Crystal & Symmetry & System & Functional & Volume [Å³/atom] & measured \\
\hline
skutterudite IrP3 & Im-3 & - & PBEsol & 16 & - \\
Ag$_{2}$Cu$_{3}$Al$_{3}$ & C2/m & under 2 GPa pressure & EAM (force field) & 15 & - \\
ordered Mg$_{0.8}$Cd$_{0.2}$O & Immm & under 2 GPa pressure & SevenNet-l3i5+D3(BJ) (machine-learned potential) & 10 & - \\
Rb$_{2}$CoNiF$_{6}$ & P4/mmm & - & PBE+U & 14 & - \\
Pt2Pd3Ge2Sn3 & P3m1 & at 6 GPa & PBEsol & 19 & - \\
germanium-II & - & - & PET-MAD-S 1.6 (machine-learned potential) & 19 & Ge (Fd-3m): volume 22.63 Å³/atom (diffraction) \\
MgCo3O4 & P2/m & -1.2% uniaxial strain along [010] & PBEsol & 9 & - \\
CoCuSi$_{2}$ & Pmc2$_{1}$ & biaxially strained by +1% in the (001) plane & MACE-MPA-0 (machine-learned potential) & 12 & - \\